Within LDA, a sheet of gamma-GaSe in R3m (1 layer) is found to have a VBM depth below vacuum of 6.1 eV. Experiment gives GaSe (P-6m2) an ionisation energy of 5.4 eV (ultraviolet photoemission in ultrahigh vacuum). Within PW91, the (11-20) surface of wurtzite InN in P63mc (5.3 Å film) is found to have a VBM depth below vacuum of 5.3 eV. Within PBE+D3(BJ), the monoclinic InGaO3 (100) surface (12.7 Å film) is found to have a VBM depth below vacuum of 6.8 eV. Within AM05, the In2GaAlN4 (010) surface in Cm (6.7 Å film) is found to have a VBM depth below vacuum of 5.3 eV. The (010) surface of MgV2O6 in C2/m (6.9 Å film) was studied in LAK, where its VBM depth below vacuum equals 8.0 eV. Within PBE+D3(BJ), the Ga3PAsSb (010) surface in Cm (8.2 Å film) is found to have a VBM depth below vacuum of 4.9 eV. Within PBEsol, a 2D slab of Sb4SeS5 (remark: doubtful) is found to have a VBM depth below vacuum of 5.8 eV. Within PBE, a 2D slab of CdCl2 in R-3m (3 layers) is found to have a VBM depth below vacuum of 8.0 eV.